{"compound": "Cu2Sr2O5", "space_group": "No. 55", "method": "r2SCAN meta-GGA", "root mean square Fermi velocity [10⁵ m/s]": 2.18}
{"compound": "Mo2HfO8", "space_group": "No. 126", "method": "r2SCAN meta-GGA", "static k value": 11.9}
{"compound": "WTaKN4", "space_group": "No. 82", "system": "temperature: 300, bands: hse06, carriers: holes, doping: 19", "method": "perturbation theory (r2SCAN)", "optical dielectric constant (AMSET input)": 5.8}
{"compound": "BiBaO2I", "space_group": "No. 63", "method": "r2SCAN, fully quasi-harmonic", "direction-averaged CLTE at room temperature (full QHA with r2SCAN) [ppm/°C]": 19.5}
{"compound": "orthorhombic perovskite UNaO3", "method": "r2SCAN meta-GGA", "site magnetic moment (max.) [μ_B]": 0.91, "μ0M [T]": 0.00, "FM stabilisation energy against the most favourable competing order [meV per magnetic atom]": -10, "measured": "ordered moment 0.2 μB (for U, roughly, at a low temperature, by neutron diffraction, on a powder)"}
{"compound": "YRa2SbO6", "space_group": "No. 225", "method": "r2SCAN+rVV10", "remark": "without LO-TO splitting", "highest Γ-point phonon frequency [1/cm]": 733}
{"compound": "CuRbSe", "space_group": "No. 63", "system": "element: Cu", "method": "PBEsol, harmonic", "lowest q = 0 optical phonon frequency ω calculated with PBEsol (imaginary frequencies given as negative) [1/cm]": 16, "highest zone-centre vibrational frequency in PBEsol neglecting LO–TO splitting [1/cm]": 319, "PBEsol-calculated frequency of the lowest-lying cell-doubling phonon (negative for an unstable mode) [1/cm]": -11, "largest imaginary phonon frequency from PBEsol (shown as negative, 0 if none) [1/cm]": -11, "maximum phonon frequency (PBEsol) [1/cm]": 324}
{"compound": "Zn2PoO3Cl2", "space_group": "No. 11", "method": "r2SCAN+rVV10", "net magnetization [μB/atom]": 0.00}
{"compound": "TaCo2B2", "space_group": "P31", "method": "r2SCAN meta-GGA", "computed Eg [eV]": 0.00}
{"compound": "CeNCl", "space_group": "P4/nmm", "method": "the Bethe-Salpeter equation (on r2SCAN's bands)", "Bethe-Salpeter binding energy Eb of the first singlet exciton [eV]": 0.456, "energy of the first bright exciton relative to the lowest singlet exciton [meV]": 0.000, "total oscillator strength per unit volume of the lowest-energy bright exciton [per nm³]": 0.70, "singlet–triplet exchange splitting of the lowest exciton [meV]": 145.5}
{"compound": "Mo2AlRbO8", "space_group": "No. 164", "method": "r2SCAN+rVV10", "density ρ [g cm⁻³]": 3.69, "energy above the lowest-energy combination of other phases [meV per atom]": -9, "cohesive energy per atom [eV atom⁻¹]": 5.73}
{"compound": "CuGe2P3", "space_group": "Imm2", "method": "HSE06 hybrid DFT", "net magnetization [μB/atom]": 0.00}
{"compound": "Ga5PdCa3", "space_group": "No. 189", "method": "r2SCAN meta-GGA", "solar absorptance of a flat surface [%]": 36, "plasmonic FOM (−Re ε/Im ε) at 633 nm": 0.29, "reflectivity at 633 nm [%]": 62, "luminous transmittance in daylight (10 nm film) [%]": 30, "reflectance difference between polarizations at 633 nm [points]": 2, "avg. imaginary dielectric constant from band-to-band transitions (800–2500 nm)": 20.2}
{"compound": "Al2Ga2NaK", "space_group": "No. 99", "method": "r2SCAN meta-GGA", "ΔHf [eV atom⁻¹]": -0.10}
{"compound": "ReTc3", "space_group": "Pm-3m", "method": "a calculation of the electrons' pair interaction (RPA screening on LDA's bands, with Morel-Anderson retardation)", "μ* (ħω_ph = 25 meV)": 0.12}
{"compound": "Cu10KSe2", "space_group": "No. 123", "method": "r2SCAN meta-GGA", "net magnetization [μB/atom]": 0.00}
{"compound": "MgTl2SiSe4", "space_group": "No. 8", "method": "G0W0 with the Wannier-Mott model (from r2SCAN)", "remark": "with the binding by the Wannier-Mott model", "computed optical bandgap at the G0W0/BSE level [eV]": 2.51}
{"compound": "Sc2FeTe2", "space_group": "No. 122", "method": "r2SCAN meta-GGA", "site magnetic moment (max.) [μ_B]": 1.31, "μ0M [T]": 0.00, "magnitude of the spin polarisation of the Fermi-level density of states [%]": 0.0, "FM stabilisation energy against the most favourable competing order [meV per magnetic atom]": -19}
{"compound": "SeI3Br2", "space_group": "No. 25", "method": "r2SCAN+rVV10", "cell volume per atom [A^3/atom]": 41.2}
{"compound": "Cs2GeCl2F4", "space_group": "I4/mmm", "method": "HSE06 hybrid DFT", "computed Eg (direct) [eV]": 6.04}
{"compound": "NaTi2N3", "space_group": "P-3m1", "method": "DFT (PBEsol)", "net magnetization [μB/atom]": 0.00}
{"compound": "delafossite-type TaCuN2", "method": "r2SCAN+rVV10", "hole effective mass in the heaviest direction [mₑ]": 0.59, "VB1–VB2 splitting at the VBM [eV]": 0.00, "smallest splitting between the lowest and next conduction bands near the conduction band minimum [eV]": 2.49, "minimum energy spacing between the highest and second-highest valence bands near the band edge [eV]": 0.00, "limited electron density-of-states effective mass [mₑ]": 1.44}
{"compound": "Tl8Se7", "space_group": "Fm-3m", "method": "r2SCAN meta-GGA", "cell volume per atom [A^3/atom]": 29.5}
{"compound": "Cd13Cs", "space_group": "No. 226", "method": "r2SCAN meta-GGA", "transport spin polarization (negative if minority spins dominate) [%]": 0.0}
{"compound": "Li3Sc3Ge2As", "space_group": "P-62m", "method": "DFT (PBEsol)", "net magnetization [μB/atom]": 0.00}
{"compound": "InTeI", "space_group": "No. 156", "method": "r2SCAN+rVV10", "net magnetization [μB/atom]": 0.00}
{"compound": "TiOF2", "space_group": "No. 123", "method": "r2SCAN meta-GGA", "remark": "without LO-TO splitting", "highest Γ-point phonon frequency [1/cm]": 460}
{"compound": "RbKPtBi2", "space_group": "Cmcm", "system": "temperature: 300", "method": "Boltzmann equation in PET-MAD, on a structure that the potential relaxed and DFT didn't", "MLIP-BTE fraction of phonon thermal conductivity arising from intermode tunneling at room temperature [%]": 18, "τ_4ph⁻¹/τ_tot⁻¹ for heat-carrying phonons at room temperature (machine-learned potential, Boltzmann equation) [%]": 24, "κ-weighted median phonon MFP (MLIP, BTE, 300 K) [nm]": 14.6}
{"compound": "HfBe2F8", "space_group": "No. 82", "method": "DD-r2SCANH with spin-orbit coupling", "computed Eg [eV]": 12.45}
{"compound": "CaI3(SCN)", "space_group": "Pmn21", "method": "r2SCAN meta-GGA", "net magnetization [μB/atom]": 0.00}
{"compound": "Ga3RhLa", "space_group": "No. 63", "method": "phonons alone in r2SCAN, at 300 K", "r2SCAN electron mean free path at room temperature [nm]": 8.6}
{"compound": "AsO2", "space_group": "No. 62", "method": "HSE06 hybrid DFT", "computed Eg [eV]": 5.64}